{"compound": "Sn8SSe4Te3", "space_group": "Pm", "system": "keeping the Ge8SSe4Te3 lattice", "method": "LDA", "electronic DOS in a window of about ±0.4 eV centered on the Fermi energy [states/eV per atom]": 0.138}
{"compound": "SnGe", "space_group": "P6_3mc", "method": "WC", "E_form [eV atom⁻¹]": 0.04}
{"compound": "Cd2InAl3O8", "space_group": "Cm", "system": "+4.5% biaxial strain parallel to (001)", "method": "PBEsol", "m_h* (harmonic average over directions) [m_e]": 2.144, "strain energy E_s [meV per atom]": 31.97, "average in-plane stress (tensile positive) [GPa]": 9.867}
{"compound": "infinite-layer CaCoO2", "space_group": "P4/mmm", "method": "PBEsol", "electronic DOS in a window of about ±0.2 eV centered on the Fermi energy [states/eV per atom]": 0.703, "average Fermi velocity [10⁵ m/s]": 2.971, "spin polarization P close to the Fermi level [%]": -73.15, "max. atomic spin moment m_s [μB]": 1.655}
{"compound": "PtNi3GeSi3", "space_group": "Pm", "system": "-2.4% biaxial strain parallel to (001)", "method": "MACE-MPA-0 (machine-learned potential)", "strain energy E_s [meV per atom]": 11.33, "average in-plane stress (tensile positive) [GPa]": -5.825}
{"compound": "LuGa2AlO6", "space_group": "Cm", "system": "-1.5% biaxial strain parallel to (001)", "method": "PBE", "a [Å]": 12.53, "b lattice parameter [Å]": 3.111, "lattice parameter c [Å]": 6.010, "mass density [g/cc]": 6.357, "mean nearest-neighbour distance [Å]": 1.865, "minimum first-shell coordination distance d_min of O [Å]": 1.769}
{"compound": "YPb2TaO6", "space_group": "Pmm2", "method": "PBE", "volume per atom [Å3/atom]": 16.5}
{"compound": "Al8C3N4", "space_group": "R-3m", "system": "pressure: 10 GPa", "method": "MACE-MPA-0 (machine-learned potential)", "volume per atom [Å3/atom]": 10.8, "experiment": "Al8C3N4 (R-3m) at ambient pressure: volume 10.93 Å³/atom (diffraction)"}
{"compound": "LiFeS2O8", "space_group": "C2/m", "system": "-1.5% biaxial strain parallel to (100)", "method": "PBEsol", "a [Å]": 7.970, "b lattice parameter [Å]": 5.128, "lattice parameter c [Å]": 6.597, "mass density [g/cc]": 3.143, "mean nearest-neighbour distance [Å]": 1.559, "minimum first-shell coordination distance d_min of S [Å]": 1.444}
{"compound": "ErNi2Pb", "space_group": "Pnma", "method": "PBE", "E_form [eV atom⁻¹]": -0.21}
{"compound": "MnP-type NiSi", "space_group": "Pnma", "system": "+2% uniaxial strain along [001]", "method": "PET-OMat-S (machine-learned potential)", "remark": "doubtful: it relaxed to a cell whose proportions differ from the given one's by over 8%", "volume per atom [Å3/atom]": 12.2, "experiment": "unstrained NiSi (Pnma): volume 12.09 Å³/atom (diffraction)"}
{"compound": "GaAlO3", "space_group": "R3c", "system": "-2% uniaxial strain along [0001]", "method": "SevenNet-l3i5 (machine-learned potential)", "strain energy E_s [meV per atom]": 3.872, "σ (uniaxial, tension positive) [GPa]": -6.574}
{"compound": "α-MgCl2", "space_group": "R-3m", "system": "+2% biaxial strain in the (0001) plane", "method": "PBEsol+D3(BJ)", "volume per atom [Å3/atom]": 21.4, "experiment": "unstrained MgCl2 (R-3m): volume 21.88 Å³/atom (diffraction)"}
{"compound": "B2 nickel monoaluminide", "space_group": "Pm-3m", "system": "under uniaxial strain of -2% in the [111] direction", "method": "EAM (force field)", "strain energy E_s [meV per atom]": 4.453, "σ (uniaxial, tension positive) [GPa]": -6.459}
{"compound": "In8Te2Se5S", "system": "2D form, uniaxial ΔL/L_0 = -3% along the in-plane direction orthogonal to a shortest lattice vector", "method": "PBE+D3(BJ)", "electron effective mass [m_e]": 0.19}
{"compound": "WMo3Se4Te4", "space_group": "Pm", "system": "+2.25% biaxial strain in the (001) plane", "method": "rev-vdW-DF2", "largest W–ligand distance in the first coordination shell [Å]": 2.742, "strain component in the direction normal to (001) [%]": -1.168}
{"compound": "Co2NiCu", "space_group": "I4/mmm", "method": "MACE-MPA-0 (machine-learned potential)", "Voigt–Reuss–Hill shear modulus [GPa]": 93.61, "aggregate Young's modulus Y (VRH) [GPa]": 241.3, "elastic tensor component C11 [GPa]": 269.2, "elastic tensor component C12 [GPa]": 163.8, "elastic tensor component C13 [GPa]": 144.8, "elastic tensor component C33 [GPa]": 268.8}
{"compound": "MnFeNi6", "space_group": "P4/mmm", "method": "TPSS", "calculated E_gap [eV]": 0.00}
{"compound": "HfZr3Si4", "space_group": "Pmmm", "method": "PET-OMAD-S (machine-learned potential)", "E_form [eV atom⁻¹]": -0.61}
{"compound": "aluminium", "space_group": "Fm-3m", "method": "PBE+D3(BJ)", "calculated E_gap [eV]": 0.00, "experiment": "band gap 0 eV (a metal, no gap)"}
{"compound": "HfSSe", "space_group": "P3m1", "system": "-3.6% biaxial strain in the (0001) plane", "method": "PBE+D3(BJ)", "strain component in the direction normal to (0001) [%]": 1.254}
{"compound": "ScInAlN3", "space_group": "P3m1", "system": "under +3.6% shear between [1-100] and [0001]", "method": "PBE", "electron effective mass [m_e]": 0.48}
{"compound": "MoReS4", "space_group": "Cm", "system": "under uniaxial strain of -1.2% in the [010] direction", "method": "PBE+D3(BJ)", "electronic DOS in a window of about ±0.2 eV centered on the Fermi energy [states/eV per atom]": 0.424, "strain energy E_s [meV per atom]": 1.288, "σ (uniaxial, tension positive) [GPa]": -2.064}
{"compound": "Bi2SeTe2", "system": "2D form", "method": "PBEsol", "calculated E_gap [eV]": 0.82}
{"compound": "ZrNbSiGe", "space_group": "Pmm2", "method": "r²SCAN", "mass density [g/cc]": 6.777, "mean nearest-neighbour distance [Å]": 2.664, "a [Å]": 3.769, "b lattice parameter [Å]": 7.642, "lattice parameter c [Å]": 4.846, "average nearest-neighbor distance at the 12-coordinate Nb site [Å]": 2.919}
{"compound": "FePtGa2", "space_group": "P4/mmm", "method": "SevenNet-l3i5 (machine-learned potential)", "E_form [eV atom⁻¹]": -0.31}
{"compound": "In2SeS", "space_group": "P3m1", "system": "pressure: 4.5 GPa", "method": "LDA", "min. optical phonon freq. at Γ (imag. as negative) [cm-1]": 32.41}
{"compound": "HfSi3O8", "space_group": "Fmm2", "method": "PBEsol", "a [Å]": 5.462, "b lattice parameter [Å]": 12.96, "lattice parameter c [Å]": 13.86, "mass density [g/cc]": 2.646, "mean nearest-neighbour distance [Å]": 1.642, "minimum first-shell coordination distance d_min of Si [Å]": 1.613}
{"compound": "B2 MgAg", "space_group": "Pm-3m", "system": "pressure: 4 GPa", "method": "PET-OMAD-S (machine-learned potential)", "volume per atom [Å3/atom]": 16.7, "experiment": "MgAg (Pm-3m) at ambient pressure: volume 18.00 Å³/atom (diffraction)"}
{"compound": "PbSiCSn", "space_group": "Pmm2", "system": "under uniaxial strain of -2% in the [010] direction", "method": "rev-vdW-DF2", "largest Si–ligand distance in the first coordination shell [Å]": 1.833, "mean ε_trans [%]": 0.274}
{"compound": "Mg2PdZn", "space_group": "P4/mmm", "system": "under uniaxial strain of -1% in the [110] direction", "method": "PBE", "remark": "doubtful", "average Fermi velocity [10⁵ m/s]": 9.901}
{"compound": "Ba2YPaO6", "space_group": "Fm-3m", "method": "MACE-MPA-0 (machine-learned potential)", "Voigt–Reuss–Hill shear modulus [GPa]": 59.77, "aggregate Young's modulus Y (VRH) [GPa]": 153.3, "elastic tensor component C11 [GPa]": 210.3, "elastic tensor component C12 [GPa]": 71.29, "elastic tensor component C44 [GPa]": 54.03, "Poisson's ratio (Hill)": 0.283}